Calculated properties

formula & symmetry & functional & remark & result & experimental value \\
\hline
triclinic Ni2MoO5 & #2 & r2SCAN+U & the magnetic order is undecided & largest atomic magnetic moment 1.66 μ_B; magnetization 0.25 T; energy of the lowest non-ferromagnetic order relative to the ferromagnetic state -6 meV per magnetic atom & - \\
monoclinic Cu5NbO4 & #13 & r²SCAN & the magnetic order is undecided & largest atomic magnetic moment 0.33 μ_B; magnetization 0.00 T; Fermi-level spin polarization magnitude 0.00 %; energy of the lowest non-ferromagnetic order relative to the ferromagnetic state -2 meV per magnetic atom & - \\
hexagonal Rb2Ba3Fe4WO13 & #186 & r2SCANh & the magnetic order is undecided & largest atomic magnetic moment 3.88 μ_B; magnetization 0.00 T; energy of the lowest non-ferromagnetic order relative to the ferromagnetic state -343 meV per magnetic atom & - \\
tetragonal FeAl2B2 & #127 & r²SCAN & the magnetic order is undecided & largest atomic magnetic moment 0.72 μ_B; magnetization 0.00 T; Fermi-level spin polarization magnitude 0.00 %; energy of the lowest non-ferromagnetic order relative to the ferromagnetic state -3 meV per magnetic atom & - \\
TaV2In & Cmcm & r²SCAN & - & largest atomic magnetic moment 2.10 μ_B; magnetization 0.00 T & - \\
GeTcO4 & Cmmm & r²SCAN & - & largest atomic magnetic moment 1.60 μ_B; magnetization 0.00 T; energy of the lowest non-ferromagnetic order relative to the ferromagnetic state -144 meV per magnetic atom & - \\
tetragonal FeAlSb & #127 & r2SCAN+rVV10 & - & largest atomic magnetic moment 2.34 μ_B; magnetization 0.49 T; Fermi-level spin polarization magnitude 9 %; energy of the lowest non-ferromagnetic order relative to the ferromagnetic state 20 meV per magnetic atom & - \\
monoclinic NiCr2ZrO6 & #7 & r2SCAN+U & - & largest atomic magnetic moment 2.41 μ_B; magnetization 0.00 T; energy of the lowest non-ferromagnetic order relative to the ferromagnetic state -39 meV per magnetic atom & - \\
monoclinic Cu12Mo3O16(SO4)5 & #6 & r2SCAN+U & the magnetic order is undecided & largest atomic magnetic moment 0.75 μ_B; magnetization 0.00 T; energy of the lowest non-ferromagnetic order relative to the ferromagnetic state -3 meV per magnetic atom & - \\
monoclinic Na6Co4O9Cl & #8 & r2SCAN+U & - & largest atomic magnetic moment 1.10 μ_B; magnetization 0.02 T; Fermi-level spin polarization magnitude 3 %; energy of the lowest non-ferromagnetic order relative to the ferromagnetic state 2358.7 meV per magnetic atom & - \\
B27 FeB & - & r²SCAN & - & largest atomic magnetic moment 2.19 μ_B; magnetization 0.00 T; Fermi-level spin polarization magnitude 0.00 %; energy of the lowest non-ferromagnetic order relative to the ferromagnetic state -11 meV per magnetic atom & ordered moment = 1.1 μB (for Fe, 4 K, magnetisation), net moment = 0.55 μB/atom (from magnetic isotherms, on a polycrystal) \\
orthorhombic Fe2OsAl & #47 & r²SCAN & - & largest atomic magnetic moment 2.98 μ_B; magnetization 0.00 T; Fermi-level spin polarization magnitude 0.00 %; energy of the lowest non-ferromagnetic order relative to the ferromagnetic state -40.5 meV per magnetic atom & - \\
tetragonal MnAu6Zn & #127 & r²SCAN & - & largest atomic magnetic moment 4.35 μ_B; magnetization 0.00 T; Fermi-level spin polarization magnitude 0.00 %; energy of the lowest non-ferromagnetic order relative to the ferromagnetic state -69 meV per magnetic atom & - \\
hexagonal TlFeO(CO3) & #173 & r2SCAN+U & - & largest atomic magnetic moment 3.97 μ_B; magnetization 0.00 T; energy of the lowest non-ferromagnetic order relative to the ferromagnetic state -130 meV per magnetic atom & - \\
Mn8Si & P21/m & r²SCAN & - & largest atomic magnetic moment 3.62 μ_B; magnetization 0.12 T; Fermi-level spin polarization magnitude 29 % & - \\
rhombohedral Ca3Ru & #166 & r²SCAN & the magnetic order is undecided & largest atomic magnetic moment 0.09 μ_B; magnetization 0.03 T; Fermi-level spin polarization magnitude 9 % & - \\